DFT results

monoclinic gallium oxide / r²SCAN / calculated Eg: 2.94 eV [measured: band gap = 4.7 eV (β, approximate)]
YbBe11Se12 in P31m / HSE06 / calculated Eg: 2.45 eV
ReW3FeCo3Cs8N14 in P1 / r²SCAN / calculated Eg: 0.33 eV
B2SeS in R3m / HSE06+D3 / calculated Eg: 2.59 eV
Pb2Cs2O3 in P-1 / HSE06 / calculated Eg: 3.18 eV
ordered In0.25Ga0.75N in Pmn2_1 / HSE06 / calculated Eg: 2.34 eV [measured: In0.25Ga0.75N (alloy, P63mc): band gap = 2.55 eV (film, 105 nm, 295 K, optical transmission)]
MoTaO4 in I4_1md / HSE06 / calculated Eg: 1.76 eV
TaAg3Te4 in P-43m / HSE06 / calculated Eg: 1.90 eV